Computed values

- Hf2ZrTiN4 in P-6m2: r²SCAN+D3(BJ)-ATM+SOC average volume per atom 11.1 A^3/atom
- Nb11Os in Immm, at 6 GPa: MACE-MPA-0 (machine-learned potential) average volume per atom 17.3 A^3/atom
- LiMn3S4F2 in P-3m1, -1% axial strain in the [11-20] direction: rVV10 average volume per atom 16.1 A^3/atom
- BaSr2In3Sn3H3 in R3: HSE06 average volume per atom 25.5 A^3/atom
- SnO2 in P21/c: PBEsol average volume per atom 11.9 A^3/atom [observed: SnO2 (P42/mnm): volume = 11.92 Å³/atom (diffraction)]
- CsGeBr3 in Pnma: r²SCAN+rVV10+SOC average volume per atom 33.3 A^3/atom
- Hf4GaSi in I422: PBEsol average volume per atom 18.7 A^3/atom
- YZn2Ge in P4/mmm, (001) biaxial strain, ε = +0.8%: LDA average volume per atom 17.5 A^3/atom